PBE+U predicts that ZrMn9O15 (Cm) has a formation enthalpy of -2.04 eV/atom.
DFT (PBE) gives Nd₂O₂S (P3̄m1, trigonal) a mean atomic volume of 18.4 Å³ per atom. When it is measured, the volume is 18.31 Å³/atom (diffraction).
DFT (r2SCAN) gives a sheet of WS2 a conduction band minimum below the vacuum level of 4.03 eV.
DFT (PBEsol) gives Fe₃MnLa₄Si₄ (P4̄m2, tetragonal) (+4.5% biaxial strain in the (110) plane) an out-of-plane strain ε_⊥ for the (110) orientation of -1.467 %.